{"formula": "zincite (ZnO)", "xc": "PBEsol", "theoretical lowest direct band-gap energy E_dir [eV]": 0.722, "experimental value": "band gap = 3.37 eV (300 K)"}
{"formula": "KSrBiI6", "sg": "P312", "case": "in the KCaBiI6 lattice", "xc": "r2SCAN", "theoretical lowest direct band-gap energy E_dir [eV]": 3.248}
{"formula": "Sr3Ti2SnO9", "sg": "P-3m1", "case": "uniaxially strained by -3.6% along [11-20]", "xc": "DD-RSH-CAM", "theoretical lowest direct band-gap energy E_dir [eV]": 5.666}
{"formula": "CdHgSSe", "sg": "Pmm2", "xc": "r2SCAN", "theoretical lowest direct band-gap energy E_dir [eV]": 0.327}
{"formula": "InGaN2", "sg": "R-3m", "case": "at 6 GPa", "xc": "HSE06", "theoretical lowest direct band-gap energy E_dir [eV]": 2.011, "experimental value": "In0.5Ga0.5N (alloy, wurtzite, P63mc): band gap = 1.75 eV (film, 295 K, optical absorption)"}
{"formula": "RbMgInCl6", "sg": "P312", "case": "on the lattice of RbMgBiCl6", "xc": "HSE06", "theoretical lowest direct band-gap energy E_dir [eV]": 5.139}
{"formula": "Mg2Zn5STe6", "sg": "R3m", "xc": "LDA", "theoretical lowest direct band-gap energy E_dir [eV]": 0.632}
{"formula": "NaSiH", "sg": "P2_1/m", "xc": "MS2", "theoretical lowest direct band-gap energy E_dir [eV]": 0.833}
{"formula": "Be5STe4", "sg": "R3m", "case": "under biaxial strain of +2% in the (10-10) plane, other dimensions fixed", "xc": "r2SCAN", "theoretical lowest direct band-gap energy E_dir [eV]": 2.179}
{"formula": "two-layer pseudowollastonite (CaSiO3)", "case": "+2% (001) biaxial strain", "xc": "revPBE0", "theoretical lowest direct band-gap energy E_dir [eV]": 7.448}
{"formula": "Si3GeC6", "sg": "Cm", "case": "-0.75% biaxial strain in the (100) plane", "xc": "OFR2", "theoretical lowest direct band-gap energy E_dir [eV]": 1.121}
{"formula": "B5N2P2As", "sg": "I-4m2", "case": "-3% uniaxial strain along [001]", "xc": "r2SCAN50", "theoretical lowest direct band-gap energy E_dir [eV]": 3.369}